Simulation summary

## AlInSn in F-43m, cubic
DFT-HSE06 results
calculated band gap with SOC: 0.00 eV

## Cu4F7Tl in Immm, orthorhombic
DFT-r2SCAN results
calculated band gap with SOC: 0.00 eV

## Ag2Br8Pa in C2/m, monoclinic
r2SCAN+rVV10 results
calculated band gap with SOC: 0.00 eV

## Yb-123 (Ba2Cu3O7Yb)
DFT-r2SCAN results
calculated band gap with SOC: 0.00 eV

## Bi2Mg6Sn in Immm, orthorhombic
DFT-HSE06 results
calculated band gap with SOC: 0.00 eV

## Zr3Bi in I-4
DFT-r2SCAN results
calculated band gap with SOC: 0.00 eV
experiment: Zr3Bi (phase not stated): band gap 0 eV (a metal, no gap)

## Mo4S10Ta in P1, triclinic
r2SCAN+rVV10 results
calculated band gap with SOC: 0.00 eV

## AsSc3Te3 in P2_1/m, monoclinic
DFT-HSE06 results
calculated band gap with SOC: 0.00 eV

## YbYAgS3 in C2/m
DFT-r2SCAN results
calculated band gap with SOC: 0.00 eV

## ScMg2Au4Zn in R-3m
DFT-r2SCAN results
calculated band gap with SOC: 0.00 eV

## FrHgBr2Cl in P4/mmm
DFT-HSE06 results
calculated band gap with SOC: 0.00 eV

## Al2Au7Cu3 in P-1, triclinic
DFT-r2SCAN results
calculated band gap with SOC: 0.00 eV

## Al4Au2SiY in P4/nmm, tetragonal
DFT-r2SCAN results
calculated band gap with SOC: 0.00 eV

## β-LaS3Yb
DFT-r2SCAN results
calculated band gap with SOC: 0.00 eV
experiment: LaS3Yb (Pnma): band gap 1.6 eV (diffuse reflectance)

## Hf4Al3C6 in P63/mmc
DFT-r2SCAN results
calculated band gap with SOC: 0.00 eV

## Rh6WZn5 in Cmmm, orthorhombic
DFT-r2SCAN results
calculated band gap with SOC: 0.00 eV

## BaAu6Ga in R-3m
DFT-r2SCAN results
calculated band gap with SOC: 0.00 eV

## Li4PmHo3Te8 in R-3m
DFT-HSE06 results
remark: 4f levels left out
calculated band gap with SOC: 1.21 eV

## FeIr2MnTa2Zn2 in P-4m2, tetragonal
DFT-r2SCAN results
calculated band gap with SOC: 0.00 eV

## HoLiSn in P6_3mc, hexagonal
DFT-r2SCAN results
remark: 4f levels left out
calculated band gap with SOC: 0.00 eV

## GaHfTi2 in P4/mmm, tetragonal
DFT-r2SCAN results
calculated band gap with SOC: 0.00 eV

## Au3Bi in R-3m
DFT-HSE06 results
calculated band gap with SOC: 0.00 eV

## As3Ca2Pd4Sb in P-4m2, tetragonal
DFT-HSE06 results
calculated band gap with SOC: 0.00 eV

## Bi2Pd3Sb2 in C2/m, monoclinic
DFT-r2SCAN results
calculated band gap with SOC: 0.00 eV